{"formula": "L10 MnPd", "sg": "P4/mmm, #123", "experiment": "a = 2.877, c = 3.585 Å (diffraction)", "xc": "PBE", "remark": "not the ground state", "volumetric mass density [g cm⁻³]": 8.832, "mean nearest-neighbor separation [angstrom]": 2.712, "lattice constant a [angstrom]": 2.983, "cell parameter along the c axis [angstrom]": 3.408, "⟨d⟩ from the Pd site to its 12 NNs [angstrom]": 2.802}
{"formula": "LiNaS₂", "sg": "P6₃/mmc, #194", "xc": "r2SCAN", "formation energy from the elements [eV per atom]": -1.07}
{"formula": "KLaO₆Ti₂", "sg": "Fm3̄m, #225", "xc": "PET-MAD-S 1.6 (machine-learned potential)", "remark": "doubtful", "energy relative to the Amm2 ordering [meV/atom]": 43.88}
{"formula": "rock-salt cesium bromide", "sg": "Fm3̄m, #225", "experiment": "CsBr (CsCl type, Pm-3m): band gap = 7.3 eV (mostly low-temperature values)", "xc": "PBE0@PBE", "calculated smallest direct gap [eV]": 6.337}